| Formula | Symmetry | System | Method | Volume per atom [Å^3/atom] | measured |
|---|---|---|---|---|---|
| monoclinic TiSi2O6 | C2, no. 5 | biaxial ε∥ = +0.75%, (001) plane | MACE-MPA-0+D3(BJ) (machine-learned potential) | 14.6 | - |
| cubic Ni2FeTe4 | Fd-3m, no. 227 | - | PBEsol | 20.6 | - |
| CdZnW2O8 | P2 | +3% uniaxial strain along [010] | LDA | 11.5 | - |
| MnP-type NiSi | Pnma | - | CHGNet 0.3.0 (machine-learned potential) | 12.2 | volume = 12.10 Å³/atom (diffraction) |